DFT results

| crystal | space group | case | theory | remark | result | experimental value |
|---|---|---|---|---|---|---|
| UAgSi | P6_3/mmc, #194 | - | DFT-LDA | - | net magnetization 0.66 μB per atom | - |
| MnPd2Ga | Fm-3m, #225 | - | rSCAN | doubtful: it includes the strain energy of another functional's geometry | enthalpy of formation -0.60 eV per atom | formation enthalpy -218 kJ/mol (L21) |
| Rb2CoF4 | I4/mmm, #139 | +1% axial strain in the [110] direction | PBEsol+DMFT | - | maximum long-time d-shell magnetic moment in the paramagnetic phase 2.931 μB; largest instantaneous d-shell magnetic moment 2.943 μB | - |
| ZrS3 | P21/m | - | HSE06+D3 | - | average electron effective mass 0.71 m₀ | - |
| Mo2SSe3 | P3m1, #156 | biaxially strained by -1.5% in the (0001) plane | r2SCAN+D3(BJ) | - | elastic strain energy 7.224 meV per atom; mean biaxial stress (tension positive) -3.830 GPa | - |
| HfRu3C | Pm-3m, #221 | biaxially strained by -1.6% in the (110) plane | r2SCAN meta-GGA | - | density of states within about 0.2 eV of the Fermi energy 0.262 states/eV per atom; elastic strain energy 12.71 meV per atom; mean biaxial stress (tension positive) -9.618 GPa | - |
| Co2Pd2Fe | I4mm, #107 | - | HSE06 hybrid DFT | - | net magnetization 1.54 μB per atom | - |
| VS | P6_3mc, #186 | magnetic moments in a 90° spiral | DFT (PBEsol) | - | mean nearest-neighbour (NN) spacing 2.294 Å | - |
| Ga2Se2Te | I4_1md, #109 | ε_biax = +1.5% in the (001) plane, all other strains zero | r2SCAN meta-GGA | doubtful | direction-averaged hole mass m_h (harmonic mean) 0.530 m₀ | - |
| La4Bi3Te | P2/c, #13 | biaxially strained by +0.5% in the (100) plane | r2SCAN meta-GGA | - | density of states within about 0.4 eV of the Fermi energy 0.355 states/eV per atom; elastic strain energy 0.437 meV per atom; mean biaxial stress (tension positive) 0.383 GPa | - |
| Na4AlGa3O8 | P1 | on the lattice of Cu4AlGa3O8 | r2SCAN meta-GGA | - | average electron effective mass 0.40 m₀ | - |
| Fe2Pt3Pd2 | C2/m, #12 | magnetic moments in a 120° spiral | DFT (PBEsol) | - | highest spin magnetic moment among all atomic sites 2.872 μB; total energy with respect to the ferromagnetically initialised state 170.9 meV per Fe atom; density of states within about 0.4 eV of the Fermi energy 1.271 states/eV per atom | - |
| SrCd2N2 | P-3m1, #164 | - | WC | - | Hill-averaged shear modulus G_H 55.10 GPa; polycrystalline Young's modulus (Hill) 140.1 GPa; elastic constant C11 182.3 GPa; elastic constant C12 64.36 GPa; elastic constant C13 72.19 GPa; elastic constant C33 141.2 GPa | - |
| Na2PtC6N6 | P-31m | - | HSE06 hybrid DFT | - | calculated direct band gap 7.244 eV | - |
| VNi5 | Cmmm, #65 | +3% axial strain in the [001] direction | DFT (PBEsol) | - | density of states within about 0.2 eV of the Fermi energy 1.057 states/eV per atom; elastic strain energy 5.496 meV per atom; tension-positive uniaxial stress 5.660 GPa | - |
| Fe4CoBi4 | I4/m, #87 | - | r2SCAN meta-GGA | - | V/N 20.7 Å³/atom | - |
| Li2Ta2SeTe3 | P3m1, #156 | under 1 GPa | WC | - | average electron effective mass 0.42 m₀ | - |
| B20 CrSi | - | -4.5% axial strain in the [110] direction | DFT-LDA | - | calculated electronic band gap 0.00 eV | unstrained CrSi (P213): band gap 0 eV (metallic, no gap) |
| CdHg3Te4 | I-42m, #121 | biaxially strained by +2% in the (100) plane | HISS+SOC | - | V/N 34.8 Å³/atom | - |
| Ba2Cu2BiAs | P-6m2, #187 | - | SevenNet-l3i5 (machine-learned potential) | - | V/N 28.4 Å³/atom | - |
| Be2HgZn2Se5 | R3m | -0.75% uniaxial strain along [11-20] | r2SCAN meta-GGA | - | direction-averaged hole mass m_h (harmonic mean) 0.490 m₀; elastic strain energy 0.315 meV per atom; tension-positive uniaxial stress -0.578 GPa | - |
| PdAu2F5 | C2/m, #12 | uniaxial ε_[100] = +2%, ε_⊥ = 0 | r2SCAN+D3(BJ) | doubtful | density of states within about 0.2 eV of the Fermi energy 0.247 states/eV per atom; elastic strain energy 2.500 meV per atom | - |
| Ni2AgAl4 | I4mm, #107 | - | r2SCAN meta-GGA | - | crystal density 5.773 g/cm³; mean nearest-neighbour (NN) spacing 2.519 Å; cell length a 3.129 Å; c-axis lattice parameter 19.58 Å; mean bond length between the Al site and its 12 nearest neighbours 2.736 Å | - |
| Li2Nb2Se3S | P3m1, #156 | - | DFT (PBEsol) | - | lowest zone-centre optic mode frequency (negative when imaginary) 49.66 cm^-1 | - |
| C22H19NOSe | P1 | - | r2SCAN+D3(BJ) | - | V/N 10.0 Å³/atom | volume 10.32 Å³/atom (100 K, diffraction) |
| Zr8CuNiGa2 | P422, #89 | - | MACE-MPA-0 (machine-learned potential) | doubtful: the cell is unstable against strain in DFT | Hill-averaged shear modulus G_H 30.57 GPa; polycrystalline Young's modulus (Hill) 83.37 GPa; elastic constant C11 142.0 GPa; elastic constant C12 99.43 GPa; elastic constant C13 75.39 GPa; elastic constant C33 135.6 GPa | - |
| BaLi2SiS3Se | P1, #1 | - | HSE06 hybrid DFT | - | calculated electronic band gap 3.46 eV | - |
| Ca3Ga2O6 | I4/mmm, #139 | +2% axial strain in the [100] direction | DFT (PBEsol) | - | median optical excitation energy 8.158 eV; elastic strain energy 0.389 meV per atom; tension-positive uniaxial stress 0.598 GPa | - |
| Li5PSe | P4/mmm, #123 | lattice parameters set to Li5PS values | DFT (PBEsol) | - | calculated direct band gap 1.985 eV | - |
| La4AuAg2Ga | R-3m, #166 | - | DFT (PBEsol) | - | enthalpy of formation -0.45 eV per atom | - |
| Hf3TiS8 | - | two-dimensional crystal | r2SCAN meta-GGA | - | CBM depth below vacuum 5.63 eV | - |
| FeCo3Pt | P2_1/m, #11 | under 12 GPa | r2SCAN meta-GGA | - | maximum first-shell bond length around cobalt 2.781 Å; volume strain ε_V -5.043 % | - |